compound, symmetry, system, theory, remark, result, expt.
Ga2LaYZn2, P-3m1, on the lattice of SrYZn2Ga2, LDA, -, "near-Fermi-level density of states (DOS, window half-width ≈ 0.2 eV) 0.535 states/eV per atom", -
Cd3S2Se4Zn3, Cm, -, HSEsol, -, calculated min. direct gap 1.887 eV, -
tristrontium tungstate, C2/m, +2% biaxial strain in the (010) plane, r2SCAN0, -, calculated Eg 5.4 eV, -
CsRb3P2F10, Pmm2, -, PBEsol, -, calculated min. direct gap 4.534 eV, -
C10H8N6, P21/c, +1.12% shear strain between [100] and [010], SCAN0, -, calculated Eg 4.9 eV, -
Ag6InSn, P-6m2, -, r2SCAN, doubtful: two programs disagree under PBEsol, n at 193 nm 0.952, -
MgHg5S2Te4, P3m1, +1.2% biaxial strain in the (0001) plane, r2SCAN, -, strain energy per atom 2.097 meV atom⁻¹; average of the two in-plane principal stresses (tension taken as positive) 0.881 GPa, -
Ag2HgPbS2Te2, C2, -1% uniaxial strain along [010], r2SCAN, -, atomic volume 30 Å³ per atom, -
ordered Pb2Cu2Te0.5S0.5Se2, P-1, -, PBEsol, -, formation enthalpy -0.3 eV atom⁻¹, -
manganese aluminum germanide, I4mm, -, SevenNet-0 (machine-learned potential), -, atomic volume 13 Å³ per atom, MnAlGe (P4/nmm): volume = 15.15 Å³/atom (diffraction)
KSeO4, P-1, "+2.25% uniaxial strain along [100], other dimensions held", PET-MAD-S 1.6 (machine-learned potential), -, strain energy per atom 0.741 meV atom⁻¹; uniaxial stress (tension positive) 0.601 GPa, -
Ba6Bi3S2, I4/mmm, -, r2SCAN+rVV10, -, atomic volume 44 Å³ per atom, -
Ru3PtAl4, Pmmm, -, LDA (VWN), -, "near-Fermi-level density of states (DOS, window half-width ≈ 0.2 eV) 0.552 states/eV per atom", -
Bi2CN2O2, P-3m1, -, BEEF-vdW, -, atomic volume 16 Å³ per atom, -
antiperovskite HLi3Se, -, -0.5% biaxial strain in the (111) plane, PBEsol, -, calculated Eg 3.5 eV, -
Ag2Au6Mn, C2/m, +2.4% biaxial strain in the (100) plane, PBEsol+DMFT, -, maximum dynamically screened moment of a d shell in the paramagnetic state 3.951 Bohr magnetons; maximum short-time (τ = 0) d-shell moment 4.026 Bohr magnetons, -
BaBiHgNa, F-43m, +1.5% biaxial strain in the (111) plane, HSE06, -, atomic volume 34 Å³ per atom, -
S6Sn7Te, R-3m, -, PET-MAD-S 1.6 (machine-learned potential), -, atomic volume 26 Å³ per atom, -
O6Sc3Y, R-3, -, PBEsol, -, elastic tensor component C33 197.8 GPa; elastic tensor component C44 59.81 GPa; Poisson's ratio (Voigt–Reuss–Hill average) 0.272; polycrystalline longitudinal sound velocity 7.786 km/s; polycrystalline shear wave velocity 4.359 km/s; θD from elastic constants 614.2 K, -
Pt4Si3Sr2, I-4m2, -3% biaxial strain in the (100) plane, r2SCAN, -, n at 193 nm 1.548; k at 193 nm 1.623, -
Mo4Ta3V2, P-3m1, -, MACE-MPA-0 (machine-learned potential), -, elastic tensor component C44 104.3 GPa; Poisson's ratio (Voigt–Reuss–Hill average) 0.371; polycrystalline longitudinal sound velocity 5.514 km/s; polycrystalline shear wave velocity 2.500 km/s; θD from elastic constants 332.4 K, -
HfWO4, I-4m2, -, LDA, doubtful: it includes the strain energy of another functional's geometry, formation enthalpy -2.9 eV atom⁻¹, -
F2HfO6P2, P-3m1, -, rev-vdW-DF2, -, formation enthalpy -2.9 eV atom⁻¹, -
Al7CoMoRu2, Cm, -, r2SCAN, -, atomic volume 14 Å³ per atom, -
Ga6MgZr, C2/m, P4/mmm order, r2SCAN, -, atomic volume 17 Å³ per atom, -
C7H13Cl2N, P212121, -, r2SCAN+D3(BJ), -, lowest ω_opt(Γ) (< 0 if imaginary) 28.37 cm⁻¹, -
CoY, P63/mmc, -, PBEsol, -, net magnetization 0.3 μB/atom, "CoY (amorphous): saturation moment per atom = 0.3 μB (film, 4.2 K)"
NaNbO6Sc2, R3, -, TASK, -, electron band mass 2.86 m_0, -
Nb3P2, P4/mbm, -, r2SCAN+SOC, -, "near-Fermi-level density of states (DOS, window half-width ≈ 0.2 eV) 0.621 states/eV per atom", -
Pt6SnTa, P4/mmm, -, PBEsol, -, bulk modulus 246 GPa, -
Sc2O3, R-3, -, PBEsol, without LO-TO splitting, top zone-centre optical mode 647 cm⁻¹, "Sc2O3 (Ia-3): highest zone-centre phonon = 669 cm⁻¹ (powder, Raman)"
C2H10N2O5, P21212, -, LAK, -, electron band mass 1.63 m_0, -